Simulation summary

tetragonal Zr$_{2}$GaBi$_{3}$ in #115 by DFT (PBEsol) -> compression modulus 87 GPa
Ti4AuIn3 in P4/mmm by WC -> DOS near E$_{F}$ (about ±0.2 eV) 0.871 states/eV per atom
tetragonal GeO$_{2}$, under biaxial strain of +1% in the (110) plane by HSE06 hybrid DFT -> calculated minimum direct energy gap 3.415 eV; vs measured: unstrained GeO2 (rutile, P42/mnm): band gap 4.68 eV
tetragonal TiPd$_{2}$ in #139, [001] axis strained uniaxially by -3% by DFT (PBEsol) -> lowest zone-center optical phonon frequency (negative if imaginary) 147.6 cm^-1
monoclinic Sr$_{3}$La$_{3}$P$_{3}$Te$_{2}$Se in #8 by r2SCAN meta-GGA -> atomic volume 31.5 Å³ per atom
tetragonal VCoAs in #129 by HSE06 hybrid DFT -> formation energy -0.14 eV/atom
monoclinic ordered HgS$_{0.25}$Se$_{0.75}$ in #8 by r2SCAN meta-GGA -> mean bond length between the Hg site and its 4 nearest neighbours 2.651 Å
tetragonal SiO$_{2}$ in #122, [110] axis strained uniaxially by +1% by HSE06 hybrid DFT -> calculated VBM–CBM gap 7.54 eV; vs measured: SiO2 (P3221): optical gap 8.5 eV (the onset of absorption, not the exciton's peak, at 80 K, by optical absorption, on a single crystal)